Calculated properties

Calculations on CdZn$_{3}$Pb$_{2}$O$_{8}$ in R-3m with PET-OMAD-S (machine-learned potential) yield an atomic volume of 12.8 Å^3/atom.

With HSE, we obtain for Ba$_{2}$GeTe$_{2}$F$_{2}$ in P-4m2 an atomic volume of 29.4 Å^3/atom.

Calculations on ScTiB$_{4}$ in P6/mmm ((1,1) superlattice) with PET-OMAD-S (machine-learned potential) yield an atomic volume of 9.1 Å^3/atom.

Calculations on Sn$_{6}$Si$_{3}$Ge in R3m with PBE0 yield an atomic volume of 28.8 Å^3/atom.

With HSE, we obtain for Rh$_{2}$PtCu$_{3}$ in Amm2 an atomic volume of 13.1 Å^3/atom.

With BLYP, we obtain for Ga3AsSb2 in P3m1 an atomic volume of 30.2 Å^3/atom.

In experiments on HgO (Imm2), the volume is 16.13 Å³/atom (diffraction). Calculations on HgO in R3m with r²SCAN yield an atomic volume of 17.3 Å^3/atom.

With r²SCAN, we obtain for AgPtAs in F-43m an atomic volume of 19.2 Å^3/atom.

With HSE, we obtain for NaFeO6Cl in P312 an atomic volume of 10.9 Å^3/atom.

Calculations on Mg$_{2}$TaAlB$_{8}$ in P6/mmm with r²SCAN yield an atomic volume of 9.1 Å^3/atom.

Calculations on TiZrSnS6 in Cm with HSE06+D3(BJ) yield an atomic volume of 20.6 Å^3/atom.

With PET-OMat-S (machine-learned potential), we obtain for RuRh$_{2}$In$_{2}$Ga in I4/mmm an atomic volume of 16.0 Å^3/atom.

Calculations on Be$_{2}$CdSe$_{3}$ in Cc with HSE yield an atomic volume of 20.4 Å^3/atom.

When NiB (Cmcm) is measured, the volume is 8.02 Å³/atom (diffraction). Calculations on NiB in Cmcm with HISS yield an atomic volume of 7.7 Å^3/atom.

Calculations on Rh$_{3}$Pd$_{3}$Zn$_{3}$InGa$_{2}$ in Cmm2 with MACE-MPA-0 (machine-learned potential) yield an atomic volume of 14.8 Å^3/atom.

Calculations on SrYB2O6 in R-3, rhombohedral with WC yield an atomic volume of 13.2 Å^3/atom.

With GGA-PBEsol, we obtain for CGeSi4 in Imm2 an atomic volume of 16.7 Å^3/atom.

Calculations on Mg2Cd2HgTe5 in R3m (at 3 GPa) with r²SCAN yield an atomic volume of 32.5 Å^3/atom.

With GGA-PBEsol, we obtain for GaInSSe in R3m an atomic volume of 21.3 Å^3/atom.

With PBEsol+D3, we obtain for CaZnOSe in P6$_{3}$mc an atomic volume of 18.1 Å^3/atom.

With PET-OMat-S (machine-learned potential), we obtain for Co$_{2}$HfSi$_{2}$ in I4/mmm an atomic volume of 13.4 Å^3/atom.

With r²SCAN, we obtain for L11 PdAg an atomic volume of 15.9 Å^3/atom.

With PET-OMat-S (machine-learned potential), we obtain for CsCuS in Cmcm (-1.2% strain applied along the [010] axis) an atomic volume of 34.4 Å^3/atom.

With HSE, we obtain for Y$_{2}$ScInN$_{4}$ in Cmmm (-1% strain applied along the [010] axis) an atomic volume of 13.2 Å^3/atom.